Calculated properties

r²SCAN+rVV10 run on InGaSbSe2 (space group R-3m, rhombohedral) finished: formation energy = -0.48 eV/atom
r²SCAN+D4 run on Bi2Ti2PoS4 (space group P-6m2, hexagonal) finished: Q_LSP (−ε′/ε″) at 633 nm = 0.00, optical reflectivity at a wavelength of 633 nm = 47 %, α_sol (flat surface) = 43 %, luminous transmittance in daylight (10 nm film) = 37 %
r2SCAN run on RbTlTe3 (space group Imm2, orthorhombic) finished: calculated density = 5.92 g/cm³, ΔE vs. competing phases = 20 meV/atom, cohesive energy Ec = 2.47 eV/atom
r2SCAN run on B2 ScPt finished: formation energy = -1.30 eV/atom; vs measured: formation enthalpy = -209.6 kJ/mol
PBEsol run on SrPd5 (space group P6/mmm, hexagonal) finished: calculated density = 9.49 g/cm³, total DOS at the Fermi energy = 0.88 per eV per atom; vs measured: density = 9.266 g/cm³ (Cu5Ca type)
phonons alone in PBEsol, with the spins held in order, at 300 K run on full-Heusler Co2MnSn finished: ρph(300 K) = 8.07 uOhm cm
r2SCAN run on Rb2W4O13 (space group P1, triclinic) finished: formation energy = -2.38 eV/atom
r²SCAN+rVV10 with independent particles and HSE06's gap, at long wavelengths run on Ca2PCl (space group R-3m) finished: IPA birefringence Δn(0) in the static limit = 0.050, long-wavelength refractive index (IPA) = 2.28
r²SCAN+rVV10 run on TlCuTe2 (space group I-42d, tetragonal) finished: net magnetic moment μ = 0.00 Bohr magnetons per atom
r2SCAN run on ZrMnCoNi (space group F-43m) finished: calculated density = 7.54 g/cm³, cohesive energy Ec = 4.89 eV/atom, total DOS at the Fermi energy = 0.49 per eV per atom
HSE06 run on K4BeP2 (space group R-3m, rhombohedral) finished: calculated Eg (direct) = 1.93 eV
optB86b-vdW run on Bi2IrSe4Cl (space group C2/m, monoclinic) finished: net magnetic moment μ = 0.00 Bohr magnetons per atom
HSE06 run on Li4Cd3ZnP4 (space group I-42m, tetragonal) finished: calculated VBM–CBM gap = 1.63 eV
r2SCAN run on HoTiTaO6 (space group Pna21, orthorhombic) (remark: without LO-TO splitting) finished: ω_max(Γ) = 860 cm^-1
r2SCAN run on γ-Ag10Te4Br3 finished: high-frequency relative permittivity = 9.57, minimum optical vibrational frequency = 4 cm^-1, highest phonon frequency at Γ with the non-analytical term correction = 178 cm^-1, ν(Ag) for oscillation in unison with its own images = 85 cm^-1
r²SCAN+rVV10 run on SrGeSeS (space group P21) finished: slope of wavenumber versus pressure for the highest mode at the Brillouin zone centre = 5.92 cm⁻¹ per GPa, Gruneisen parameter of the highest-frequency Gamma-point phonon = 0.70, Raman pressure coefficient ∂ω/∂p (highest-frequency Raman line) = 5.92 cm⁻¹ per GPa, lowest mode Grüneisen parameter among Γ-point phonons above 50 cm⁻¹ = -0.08, bulk modulus from hydrostatic compression = 36 GPa, ω_max(Γ) without LO-TO splitting = 308 cm^-1
r2SCAN run on NaSr3BiO6 (space group R-3c, rhombohedral) finished: high-frequency relative permittivity = 3.69, lowest Γ-point optical vibrational wavenumber = 94 cm^-1, highest phonon frequency at Γ with the non-analytical term correction = 597 cm^-1
r2SCAN run on PdAg2H2 (space group P-3m1, trigonal) finished: calculated VBM–CBM gap = 0.00 eV
r2SCAN run on Ce2N2Te (space group P-3m1, trigonal) finished: cell volume per atom = 20.4 Å³/atom
r2SCAN run on Mn3GeC (space group Pm-3m, cubic) finished: formation energy = -0.10 eV/atom
PBEsol run on Li2RhBi (space group F-43m, cubic) finished: net magnetic moment μ = 0.00 Bohr magnetons per atom
a calculation of effective masses (r²SCAN on HSE06's structure, without spin-orbit coupling) run on RbYTe2 (space group P63/mmc, hexagonal) finished: hole effective mass in the lightest direction = 0.44 mₑ, highest hole effective mass in any crystal direction = 37.45 mₑ, hole density-of-states effective mass = 2.01 mₑ, separation ΔE between the top valence band and the next lower band at the hole band edge = 0.00 eV, minimum splitting between the top two valence bands near the VBM = 0.00 eV
r²SCAN+rVV10 run on Rb4Li2CdTe4 (space group Amm2, orthorhombic) finished: calculated Eg (direct) = 1.36 eV
G₀W₀@r²SCAN run on cadmium(II) telluride finished: minimum direct gap from r²SCAN-based G₀W₀ = 1.75 eV, energy difference between the lowest direct and fundamental quasiparticle gaps (G₀W₀, r²SCAN starting point) = 0.00 eV; vs measured: band gap = 1.44 eV (β, 300 K)